{"compound": "Pb2ZrTiO6", "space_group": "P4mm", "method": "DFT (r2SCAN)", "volume [Å³ per atom]": 13.8}
{"compound": "Mg3MoO6", "space_group": "R-3, No. 148", "method": "DFT (r2SCAN)", "volume [Å³ per atom]": 10.8}
{"compound": "chalcopyrite LiAlTe2", "method": "r2SCAN+rVV10", "volume [Å³ per atom]": 29.6}
{"compound": "Zr2CoP", "space_group": "P2_1/m, No. 11", "method": "DFT (r2SCAN)", "volume [Å³ per atom]": 16.7}
{"compound": "Ag5(BF4)2F4", "space_group": "P-1", "method": "DFT (r2SCAN)", "volume [Å³ per atom]": 13.1}
{"compound": "NaInS2", "space_group": "R-3m, No. 166", "measured": "volume 20.76 Å³/atom (diffraction)", "method": "DFT (r2SCAN)", "volume [Å³ per atom]": 21.0}
{"compound": "Mg2SeS", "space_group": "P-4m2, No. 115", "method": "DFT (r2SCAN)", "volume [Å³ per atom]": 24.4}
{"compound": "Y5ScN6", "space_group": "C2/m, No. 12", "method": "DFT (r2SCAN)", "volume [Å³ per atom]": 14.1}
{"compound": "HfSi2O6", "space_group": "C2/c", "method": "DFT (r2SCAN)", "volume [Å³ per atom]": 12.7}
{"compound": "Sr2Zn2P3", "space_group": "C2/m, No. 12", "method": "DFT (r2SCAN)", "volume [Å³ per atom]": 22.0}
{"compound": "RbNbTe2", "space_group": "P-6m2, No. 187", "method": "r2SCAN+rVV10", "volume [Å³ per atom]": 29.1}
{"compound": "Y3PN5", "space_group": "I4/mcm, No. 140", "method": "DFT (r2SCAN)", "volume [Å³ per atom]": 12.2}
{"compound": "leonardsenite (MgAlF5·2H2O)", "measured": "volume 9.32 Å³/atom (diffraction)", "method": "DFT (r2SCAN)", "volume [Å³ per atom]": 9.2}
{"compound": "HfTi2Sb", "space_group": "Cmcm, No. 63", "method": "DFT (r2SCAN)", "volume [Å³ per atom]": 19.6}
{"compound": "Li2TaO3", "space_group": "Immm", "method": "DFT (r2SCAN)", "volume [Å³ per atom]": 9.1}
{"compound": "wurtzite LiI", "measured": "LiI (Fm-3m): volume 27.00 Å³/atom (diffraction)", "method": "r2SCAN+rVV10", "volume [Å³ per atom]": 32.1}